LDA gives AlB2-type TaB2 an average volume per atom of 8.8 Å^3/atom. In experiments on it, the volume is 8.81 Å³/atom (diffraction).

PET-OMAD-S (machine-learned potential) gives Ba3Pb2 (P43212) an average volume per atom of 39.8 Å^3/atom.

PBE+U predicts that orthorhombic Sr2CrMnO5 (strontium chromium manganese oxide) (No. 46) has an average volume per atom of 14.3 Å^3/atom.

SevenNet-l3i5 (machine-learned potential) predicts that tetragonal YOF has an average volume per atom of 13.8 Å^3/atom. In experiments on YOF (R-3m), the volume is 13.10 Å³/atom (diffraction).

r²SCAN gives MnGeO3 ilmenite an average volume per atom of 10.4 Å^3/atom. In experiments on MnGeO3 (Pbca), the volume is 12.07 Å³/atom (diffraction).

AM05 predicts that BaSrHf2O6 (P4/mmm) (+1.6% uniaxial strain along [100]) has an average volume per atom of 14.2 Å^3/atom.

rev-vdW-DF2 gives tetragonal CdLiBi intermetallic (No. 129) an average volume per atom of 24.2 Å^3/atom.

PBEsol predicts that monoclinic Pt3NiGe2Si2 (No. 6) (+1% biaxial strain in the (100) plane) has an average volume per atom of 15.0 Å^3/atom.

PBE predicts that beta-FeB (No. 62) (+2% biaxial strain in the (001) plane) has an average volume per atom of 8.2 Å^3/atom. In the lab, unstrained FeB (Pnma) shows a volume of 8.23 Å³/atom (300 K, diffraction).

PET-OMat-S (machine-learned potential) predicts that monoclinic In2GaAl3P6 (indium gallium aluminum phosphide) (No. 8) (-2% uniaxial strain along [010]) has an average volume per atom of 22.4 Å^3/atom.

optB86b-vdW gives trigonal MoSSe (No. 164) an average volume per atom of 19.2 Å^3/atom.

PBEsol gives hexagonal Co4SiGe (No. 187) an average volume per atom of 10.7 Å^3/atom.